First-principles data

We ran PBEsol+SOC on L10 CoPt in P4/mmm (ε_[001] = -0.5%, uniaxial) and found that its density of states within about 0.2 eV of the Fermi energy is 1.143 states/eV per atom, its maximum spin magnetic moment on a single atom is 1.765 Bohr magnetons and its maximum magnitude of the site-projected orbital moment is 0.089 Bohr magnetons. As measured, CoPt (P4/mmm) has an ordered moment of 1.7 μB (for Co, on a powder).

We ran LDA on Y₄PtAl₃ in Pmm2 and found that its density of states within about 0.2 eV of the Fermi energy is 0.872 states/eV per atom.

When FeMn in Pm3̄m is calculated with PBEsol+SOC, the density of states within about 0.2 eV of the Fermi energy is 1.226 states/eV per atom and the maximum magnitude of the site-projected orbital moment is 0.041 Bohr magnetons.

We ran PBEsol on WC-type ruthenium monoboride (+1.6% strain along the [112̄0] axis, no transverse cell relaxation) and found that its density of states within about 0.2 eV of the Fermi energy is 0.287 states/eV per atom, its average Fermi velocity is 6.434 10⁵ m/s, its strain energy per atom is 4.254 meV atom⁻¹ and its uniaxial tensile stress (negative in compression) is 8.520 GPa.

When PdNiInSn in P4mm (-3.6% strain along the [001] axis, no transverse cell relaxation) is calculated with SOGGA, the density of states within about 0.2 eV of the Fermi energy is 0.356 states/eV per atom, the average Fermi velocity is 6.744 10⁵ m/s, the strain energy per atom is 18.08 meV atom⁻¹ and the uniaxial tensile stress (negative in compression) is -9.941 GPa.

When 3C-barium ruthenate (pressure: 12 GPa) is calculated with r2SCAN+rVV10, the density of states within about 0.2 eV of the Fermi energy is 0.251 states/eV per atom, the spin polarization ratio near the Fermi energy is -46.39 % and the maximum spin magnetic moment on a single atom is 1.542 Bohr magnetons.

We ran HSE12+SOC on Y₂CrMoCSi₂ in Cm and found that its density of states within about 0.2 eV of the Fermi energy is 0.152 states/eV per atom.

When Nb2Co3Cu in R-3m is calculated with AM05, the density of states within about 0.2 eV of the Fermi energy is 1.394 states/eV per atom.